{"formula": "SrMgSn2Se4", "sg": "Imma", "case": "Imma order with 46% unlike pairs", "xc": "PBEsol", "energy of formation [eV/atom]": -1.0}
{"formula": "orthorhombic MnCoSi", "sg": "Pnma", "case": "+1% uniaxial strain along [010]", "measured": "unstrained MnCoSi (Pnma): volume = 12.34 Å³/atom (diffraction)", "xc": "PBEsol", "volume [Å³/atom]": 11}